Computed values

NaBa4Sb3O12 in Im-3m, cubic was studied in RPBE, where its electronic permittivity equals 4.41.
Within LAK, elpasolite Cs2AgInCl6 is found to have a lattice constant a of 10.591 Å. As measured, it has a = 10.47 Å (cubic double perovskite (elpasolite), 300 K, powder XRD).
Within OFR2, Ga2Sn2S5 in Pna21, orthorhombic is found to have a lattice constant a of 12.373 Å, a lattice constant b of 6.235 Å and a lattice constant c of 10.845 Å. Measurements on it find a = 12.41, b = 6.22, c = 10.88 Å (diffraction, on the paper's own axes).
hexagonal Mn5Si3 was studied in optB86b-vdW, where its spin moment of Mn equals 2.44 μB. Experimentally, it has an ordered moment of 2.3 μB (for Mn, the largest of the sites' moments).
cattierite (CoS2) was studied in r²SCAN+D3, where its bulk modulus equals 123 GPa. Experimentally, it has a bulk modulus of 94 GPa (X-ray diffraction in a diamond anvil cell).
Within vdW-DF3-opt2, Th3N4 in R-3m, rhombohedral is found to have a lattice constant a of 3.872 Å and a lattice constant c of 27.136 Å. Measurements on Th3N4 (R-3m) find a = 3.871, c = 27.385 Å (hR7).
Td-WTe2 was studied in PBE+U (remark: without LO-TO splitting), where its highest zone-center phonon equals 165 cm-1.
Within HISS, red bronze KMo3O9 in C2/m, monoclinic (on the r2SCAN+U structure) is found to have a theoretical band gap of 1.33 eV.
ThCr2Si2-type LaPd2As2 was studied in r²SCANh, where its formation energy equals -1.06 eV/atom.
Within QSGW, wurtzite CdSe (on the r2SCAN+rVV10 structure) is found to have a theoretical band gap of 2.33 eV. Experimentally, it has a band gap of 1.8 eV (hexagonal).
Ca3Fe2Si3O12 in Ia-3d, cubic was studied in r²SCANh, where its lattice constant a equals 12.037 Å. In experiments on it, a = 12.048 Å (andradite).
uvarovite (Ca3Cr2Si3O12) was studied in vdW-DF2, where its lattice constant a equals 12.243 Å. Measurements on Ca3Cr2Si3O12 (Ia-3d) find a = 11.999 Å (garnet, 299 K, X-ray diffraction).
Within r²SCANh, FeSi-type MnSi is found to have a volume of 12.1 Å³/atom. Experimentally, MnSi (P213) has a volume of 11.82 Å³/atom (diffraction).
2H-WSe2 was studied in r²SCAN+rVV10 (remark: without LO-TO splitting), where its highest zone-center phonon equals 310 cm-1. Measurements on it find a highest zone-centre phonon of 310 cm⁻¹ (resonant Raman scattering).
corundum-type Cr2O3 was studied in vdW-DF-cx (remark: without LO-TO splitting), where its highest zone-center phonon equals 639 cm-1.
Zn2MoO4(SeO3) in P21, monoclinic was studied in PBEsol, where its formation energy equals -1.52 eV/atom.